When orthorhombic MoGeSi (No. 43) is calculated with r2SCAN, the calculated band gap is 0.0 eV. We ran LDA on cubic barium titanium oxide (No. 221) and found that its mean electronic relative permittivity is 6.775, its long-wavelength refractive index (mean over directions) is 2.603 and its birefringence (extraordinary less ordinary index) is 0.000. As measured, BaTiO3 (Pm-3m) has a refractive index of 2.4 (cubic perovskite, single crystal). As measured, BaTiO3 (P4mm) has an electronic permittivity of 5.8 (square of refractive index) and a size of the birefringence of 0.07 (single crystal). We ran PBE on trigonal ordered Mg0.5Cd0.25Zn0.25S (No. 156) and found that its bulk modulus is 57 GPa. When the (10-10) surface plane of hexagonal PtPdSi (platinum palladium silicide) (No. 189) (11.2 Å film) is calculated with PET-OMat-S (machine-learned potential), the surface energy is 1.5 J/m2. When monoclinic ordered WS1.5Se0.5 (No. 12) is calculated with HSE06, the calculated widest gap near the Fermi level is 1.387 eV and the calculated gap between filled and empty levels is 1.387 eV. We ran LDA on a neutral Te-on-Bi antisite (site 1 of 3) in GeBi3SbTe7 (P3m1) (36-atom cell, from the pure elements) (remark: doubtful: it includes the strain energy of another functional's geometry) and found that its formation energy is 1.2 eV. When the neutral sodium vacancy (4-fold site) in phase III anhydrous sodium sulfate (28-atom cell, from the pure elements) is calculated with MACE-MPA-0 (machine-learned potential), the formation energy is 4.0 eV. We ran PBE on tetragonal Sc2YN3 (scandium yttrium nitride) (No. 139) and found that its density of states within about 0.2 eV of the Fermi level is 0.022 states/eV per atom. When the (11-20) surface of PdNi (R-3m) (5.3 Å film) is calculated with PBEsol, the density of states within about 0.2 eV of the Fermi level is 1.757 states/eV per atom, the spin polarisation near the Fermi level is -81.36 % and the largest spin moment on one atom is 0.930 μB. When a phosphorus substitutional on sulfur in trigonal ordered In0.75Ga0.25Se0.75S0.25 (No. 156) (1 in 4) is calculated with PBE+D4 (remark: doubtful: it includes the strain energy of another functional's geometry), the substitution energy is 1.9 eV. When antimony on a lattice site in rhombohedral carbon (No. 166) (under +0.5% of biaxial strain in the (111) plane, 1 in 32) is calculated with PET-OMat-S (machine-learned potential), the substitution energy is 12.2 eV. When ZnCd3S4 (P-43m) is calculated with PBEsol, the density is 4.748 g/cm³, the mean distance to the nearest neighbour is 2.406 Å, the lattice constant a is 5.705 Å, the mean distance from Cd to its 4 nearest neighbours is 2.517 Å and the mean distance from Zn to its 4 nearest neighbours is 2.340 Å. We ran PBE+D3(BJ) on the (11-20) surface plane of trigonal ordered Cd0.5Zn0.5S (No. 156) (7.9 Å film) and found that its ionization potential is 6.1 eV. When the (100) surface plane of β-MgAgSb (11.1 Å film) is calculated with PBE+D3 (remark: doubtful: it includes the strain energy of another functional's geometry), the surface energy is 0.7 J/m2. We ran PBE+D3(BJ) on the (100) surface plane of tetragonal MgIn3 intermetallic (No. 139) (11.5 Å film) and found that its calculated band gap is 0.0 eV. When cubic barium dichloride (No. 225) is calculated with PBEsol, the formation energy is -2.6 eV/atom. In the lab, BaCl2 (Pnma) shows a formation enthalpy of -858 kJ/mol. We ran PBEsol on monoclinic ordered Cd0.25Zn0.75O (No. 6) and found that its calculated widest gap near the Fermi level is 0.266 eV and its calculated gap between filled and empty levels is 0.266 eV. As measured, Cd0.25Zn0.75O (alloy, P63mc) has a band gap of 2.46 eV (film, near-band-edge luminescence). When the (10-10) surface plane of trigonal Mg2CdO3 (magnesium cadmium oxide) (No. 164) (8.1 Å film) is calculated with r2SCAN, the calculated band gap is 0.0 eV. We ran r²SCAN+rVV10 on a 2D sheet of monoclinic BiSbSeTe2 (No. 11) (3 layers) and found that its calculated smallest direct gap is 0.609 eV. When the (001) surface plane of orthorhombic Ta2WSi6 (tantalum tungsten silicide) (No. 21) (19.6 Å film) is calculated with PET-OMat-S (machine-learned potential), the surface energy is 1.9 J/m2. We ran PBE on tetragonal Hf4CN2 (No. 119) and found that its density is 13.11 g/cm³, its mean distance to the nearest neighbour is 2.242 Å, its mean distance from N to its 6 nearest neighbours is 2.269 Å and its mean distance from C to its 6 nearest neighbours is 2.286 Å. We ran SevenNet-l3i5 (machine-learned potential) on the (11-20) surface of beta-NaS (P63/mmc) (11.3 Å film) and found that its surface energy is 0.4 J/m2. We ran PBEsol on the neutral yttrium vacancy in cubic Y3TlP4 (yttrium thallium phosphide) (No. 221) (32-atom cell, from the pure elements) and found that its formation energy is 5.3 eV. We ran LDA on the (110) surface plane of tetrataenite (FeNi) (10.7 Å film) and found that its density of states within about 0.2 eV of the Fermi level is 0.963 states/eV per atom and its largest spin moment on one atom is 2.880 μB.